DFT results

As measured, ZnS (P63mc) has a volume of 19.81 Å³/atom (4-layer polytype, diffraction). At the PBEsol level, 4H-ZnS (space group P63mc) (started as P63mc) shows an atomic volume of 19.1 Å³/atom.